Simulation summary

compound; symmetry; case; functional; remark; result; measured
W3Al5; Pmmm; -; DFT-r2SCAN; -; "crystal density 9.479 g/cm^3; average nearest-neighbour interatomic distance 2.666 Å; lattice constant a 3.513 Å; lattice constant b 4.218 Å; lattice parameter c 8.116 Å; mean bond length between the W site and its 12 nearest neighbours 2.789 Å"; -
Si3GeO8; C2; -; rigid-ion Morse (force field); -; average volume per atom 14.5 Å³/atom; -
HfS2; P6_3mc; -; PBE0@PBE; -; computed min. direct gap 3.576 eV; -
Ca4SbI5; I4/mmm; -; PBE+D3(BJ); -; average volume per atom 40.4 Å³/atom; -
Pb3SSe2; C2/m; +2.4% biaxial strain parallel to (001); DFT-PBEsol; doubtful: it relaxed to a cell whose proportions differ from the given one's by over 8%; average volume per atom 28.1 Å³/atom; -
SrFe2HfO6; R3; (0001) plane strained biaxially by +3%, remaining dimensions unchanged; DFT-r2SCAN; -; "average nearest-neighbour interatomic distance 2.033 Å; shortest center-to-vertex distance in the Sr coordination polyhedron 2.470 Å; maximum first-shell Sr–neighbour separation r_max 2.695 Å"; -
WC-type WN; -; -; CHGNet 0.3.0 (machine-learned potential); without LO-TO splitting; highest phonon wavenumber at q = 0 (without LO–TO splitting) 293 cm⁻¹; -
ordered Mg0.25Zn0.75Te; I-42m; ε_[110] = -0.8%, uniaxial; DFT-PBEsol; -; "strain energy 0.355 meV atom⁻¹; uniaxial normal stress (compression negative) -0.441 GPa"; -
ordered Si0.5Ge0.5; Imm2; -; PET-OMAD-S (machine-learned potential); without LO-TO splitting; highest phonon wavenumber at q = 0 (without LO–TO splitting) 474 cm⁻¹; Si0.5Ge0.5 (diamond-type random alloy, Fd-3m): highest zone-centre phonon = 490 cm⁻¹ (film, 300 K, Raman scattering)
Ti3SiO8; R-3; -; DFT-PBEsol; -; computed Eg 1.30 eV; -
L12 NbZn3; -; -; WC; -; average volume per atom 14.5 Å³/atom; volume = 15.22 Å³/atom (diffraction)
VWN2; P4/mmm; -; WC; -; "density of states within about 0.2 eV of the Fermi energy 0.719 states/eV per atom; mean magnitude of the group velocity on the Fermi surface 4.185 10⁵ m/s; degree of spin polarisation around EF 22.20 %; largest on-site spin moment 0.959 μ_B"; -
MgCu3S2Se2; P3m1; -; DFT-PBEsol; -; average volume per atom 19.5 Å³/atom; -
Zr4Nb2C3N3; P-3m1; ε_[11-20] = +1.2%, uniaxial; PET-OMat-S (machine-learned potential); -; average volume per atom 12.2 Å³/atom; -
Li2NiMn3O8; R-3m; (0001) plane strained biaxially by +1%, remaining dimensions unchanged; SevenNet-l3i5+D3(BJ) (machine-learned potential); not the ground state; "strain energy 1.823 meV atom⁻¹; direction-averaged in-plane stress σip (positive for tension) 2.833 GPa"; -
YAl3O6; R3; -; PET-OMAD-S (machine-learned potential); -; average volume per atom 9.6 Å³/atom; -